Computed values

ThBa2S6 (100) (P4_2/nmc), 10.9 Å thin film / HISS / VBM depth below vacuum 5.25 eV
Ni<sub>4</sub>Y<sub>2</sub>GeAs<sub>3</sub> (No. 115), Co replacing As (5-fold site), 8.33% Co substitution / PBEsol+DMFT / largest lasting magnetic moment of any d shell in the paramagnetic regime 1.271 μB / largest instantaneous d-shell magnetic moment 1.738 μB
NiCoRu (No. 12) / SOGGA / calculated band gap 0.00 eV
ilmenite-type VCuO<sub>3</sub> (No. 148), Ag replacing vanadium, 1 in every 8 substituted / mBEEF (remark: doubtful: the moment doesn't fit the electron count, so bands are partly filled on this k-mesh) / net spin magnetization integrated over the cell 1.005 μB / highest spin moment of any atom 0.532 μB
orthorhombic perovskite lanthanum gallium oxide, Eu replacing La, 1 in every 8 substituted / DFT-HSE06 (remark: doubtful) / calculated largest energy gap near the Fermi level 2.835 eV; vs lab value: undoped LaGaO3 (Pnma): band gap 4.4 eV
BiPd<sub>2</sub>Ca<sub>2</sub> (No. 15) / MACE-MPA-0 (machine-learned potential) / atomic volume 24.0 Å3/atom
ZrGe<sub>2</sub>N<sub>4</sub> (No. 9), In replacing Zr, 25% In substitution / DFT-HSE06 / calculated largest energy gap near the Fermi level 1.591 eV / calculated energy gap between occupied and unoccupied states 1.591 eV / net spin magnetization integrated over the cell 1 μB / highest spin moment of any atom 0.601 μB
Ag<sub>4</sub>Au<sub>4</sub>Pd (No. 139), Li replacing Ag, 1 in every 12 substituted / DFT-HSE06 / ΔE<sub>sub</sub> -0.94 eV
HfPtS2Se2 (P-3m1) / evGW0@r²SCAN / calculated largest energy gap near the Fermi level 1.177 eV / calculated energy gap between occupied and unoccupied states 1.177 eV
BiSbSeTe<sub>2</sub> (No. 8), free-standing 2D crystal, 2-layer slab / vdW-DF (remark: doubtful) / EA 4.37 eV
YbHg2, (11-20) film, about 10 Å thick, with Ag for the outermost Hg / DFT-r2SCAN / electron work function 3.57 eV
Ca2PdZn3Al4 (P-4m2), neutral Ca vacancy, 30-atom cell, from the pure elements / PET-OMat-S (machine-learned potential) / formation energy 2.82 eV
Zn<sub>5</sub>Zr<sub>4</sub>Hf (No. 123), Mo replacing Hf, 1 in every 4 substituted / DFT-HSE06 (remark: doubtful: it includes the strain energy of another functional's geometry) / ΔE<sub>sub</sub> 1.77 eV
Al<sub>2</sub>In<sub>4</sub>P<sub>3</sub>As<sub>3</sub> (No. 146) / PET-OMAD-S (machine-learned potential) / stiffness matrix element C44 24.97 GPa / VRH Poisson's ratio 0.300 / empirical-model Hv 4.425 GPa / polycrystalline longitudinal sound velocity 4.718 km/s / transverse elastic wave velocity in the polycrystal 2.520 km/s / Debye temperature Θ<sub>D</sub> from the average sound velocity 286.9 K
Ru3Pt5 (P4/mmm), (110) surface, 9.6 Å film / DFT (LDA) (remark: doubtful: it includes the strain energy of another functional's geometry) / surface energy per unit area 3.02 J m-2
KH3Cu2S2O10 (C2/m), Li substituting for Cu, 1 in 4 / DSH / calculated energy gap between occupied and unoccupied states 4.212 eV / net spin magnetization integrated over the cell 4 μB / highest spin moment of any atom 1.407 μB
AlFe<sub>4</sub>Hf (No. 216), neutral Fe vacancy, 24-site supercell, all Δμ = 0 relative to the elemental phases / DFT-HSE06 (remark: doubtful: it includes the strain energy of another functional's geometry) / formation energy 0.93 eV
Al<sub>2</sub>InB<sub>2</sub>As<sub>5</sub> (No. 8) / DFT-HSE06 / a 20.15 Å / cell length b 3.774 Å / unit-cell edge length c 5.373 Å / crystallographic density D<sub>x</sub> 4.763 g/cm3 / average distance from each atom to its closest neighbor 2.235 Å / β (conventional cell) 105.3 deg
Ba<sub>4</sub>SSe<sub>3</sub> (No. 166), neutral Ba vacancy (next to 3 S and 3 Se), cell size N<sub>atoms</sub> = 32 / DFT (LDA) (remark: doubtful: the moment doesn't fit the electron count, so bands are partly filled on this k-mesh) / net spin magnetization integrated over the cell 1.455 μB / highest spin moment of any atom 0.215 μB
In<sub>3</sub>NiPt<sub>2</sub>La<sub>3</sub> (No. 157), neutral interstitial In, 27-site supercell, all Δμ = 0 relative to the elemental phases / SOGGA (remark: doubtful: it includes the strain energy of another functional's geometry) / formation energy 2.03 eV
Fe<sub>2</sub>RhRuP<sub>4</sub> (No. 6) / DFT-PBEsol / DOS within ~0.4 eV of E<sub>F</sub> 0.503 states/eV per atom / spin polarization near the Fermi level 1.69 % / Voigt–Reuss–Hill shear modulus 114.1 GPa / Young's modulus (Voigt–Reuss–Hill average) 293.5 GPa / highest spin moment of any atom 0.149 μB / VRH Poisson's ratio 0.286
MgCd5Se6 (R3), S substituting for Se (site 2 of 4), 1 in 12 / PBEsol+D3(BJ) (remark: doubtful: it includes the strain energy of another functional's geometry) / ΔE<sub>sub</sub> -0.65 eV
CoPt4Ni4 (I4/mmm), Ag substituting for Ni, 1 in 12 / HSE12 / highest spin moment of any atom 2.473 μB
NbNa<sub>3</sub>Se<sub>4</sub> (No. 217) / DFT-PBEsol / stiffness matrix element C44 0.33 GPa / VRH Poisson's ratio 0.432